According to DFT-r2SCAN, B4Ti3 in Immm, orthorhombic has a volume of 9.7 Å³ per atom.
At the r2SCAN+rVV10 level, CuInSTe in Cc, monoclinic shows a volume of 25.0 Å³ per atom.
According to DFT-r2SCAN, wurtzite lithium chloride has a volume of 20.4 Å³ per atom. In experiments on LiCl (Fm-3m), the volume is 17.00 Å³/atom (diffraction).
According to r2SCAN+rVV10, Cd4MgSe5 in R3m, rhombohedral has a volume of 27.9 Å³ per atom.
At the DFT-r2SCAN level, BBa2N3Sr in P4/mmm, tetragonal shows a volume of 19.8 Å³ per atom.
According to DFT-r2SCAN, Ca2O7Ru2 in Ima2, orthorhombic has a volume of 12.1 Å³ per atom.
According to r2SCAN+rVV10, CsPt2Se3 in R-3m, rhombohedral has a volume of 27.9 Å³ per atom.
At the r2SCAN+U level, CuF4Ni in P21/c, monoclinic shows a volume of 11.2 Å³ per atom.
At the DFT-r2SCAN level, tetragonal As2BaZn2 shows a volume of 23.1 Å³ per atom. Experimentally, As2BaZn2 (Pnma) has a volume of 23.19 Å³/atom (diffraction).
At the DFT-r2SCAN level, alpha-dysprosium(III) sulfide shows a volume of 21.4 Å³ per atom. Experimentally, Dy2S3 (Pnma) has a volume of 21.38 Å³/atom (diffraction).
According to DFT-r2SCAN, As3Be2Ge2P in C2, monoclinic has a volume of 19.2 Å³ per atom.
At the DFT-r2SCAN level, zinc titanium nitride in P3m1, trigonal shows a volume of 10.6 Å³ per atom.
According to DFT-r2SCAN, Mg2O6WZn in R3, rhombohedral has a volume of 10.7 Å³ per atom.
According to r2SCAN+rVV10, Br6CeLi2 in P-31m, trigonal has a volume of 28.3 Å³ per atom.
According to DFT-r2SCAN, Ge4O9Sn in C2, monoclinic has a volume of 12.8 Å³ per atom.
At the DFT-r2SCAN level, AgF3Mg in R-3c, rhombohedral shows a volume of 11.9 Å³ per atom.